Task: estimate the r2SCAN+rVV10 result for SiO<sub>2</sub> (space group P2<sub>1</sub>/c, monoclinic).
Answer: volume 13 Å³/atom
Experiment gives SiO2 (P3121) a volume of 12.58 Å³/atom (diffraction).

Task: estimate the MACE-MPA-0 (machine-learned potential) result for Sr4SbPBr2 (space group I-4m2) (at 4 GPa).
Answer: volume 31 Å³/atom

Q: What does r2SCAN meta-GGA give for GdScO<sub>2</sub> (space group R-3m, rhombohedral)?
A: The volume is 17 Å³/atom.

Q: What does optPBE-vdW give for BaSr3Ni4Si4 (space group I4mm) (+1.5% biaxial strain in the (100) plane)?
A: The volume is 25 Å³/atom.

Q: What does PET-MAD-S 1.6 (machine-learned potential) give for Al<sub>2</sub>SnSe (space group I-42d, tetragonal) (+2% biaxial strain in the (110) plane)?
A: The volume is 27 Å³/atom.

Q: What does r2SCAN meta-GGA give for In<sub>4</sub>Al<sub>2</sub>NSb<sub>5</sub> (space group Pm, monoclinic)?
A: The volume is 29 Å³/atom.

Q: What does PET-OMAD-S (machine-learned potential) give for NbW<sub>4</sub>Mo (space group C2/m, monoclinic) (at 4 GPa)?
A: The volume is 16 Å³/atom.

Task: estimate the HSE03 result for Cu<sub>2</sub>CaGeTe<sub>4</sub> (space group I-42m, tetragonal) (-2.4% biaxial strain in the (100) plane).
Answer: volume 30 Å³/atom

Q: What does Stillinger-Weber (force field) give for Hg<sub>2</sub>ZnSeTe<sub>2</sub> (space group Imm2, orthorhombic) (at 3 GPa)?
A: The volume is 28 Å³/atom.

Q: What does r2SCAN meta-GGA give for Fe<sub>2</sub>CoPb (space group F-43m, cubic)?
A: The volume is 14 Å³/atom.

Q: What does SCAN give for Mo<sub>2</sub>IrSi<sub>3</sub> (space group P4/mmm, tetragonal)?
A: The volume is 13 Å³/atom.

Q: What does r2SCAN meta-GGA give for HfTiInAl (space group P4mm)?
A: The volume is 19 Å³/atom.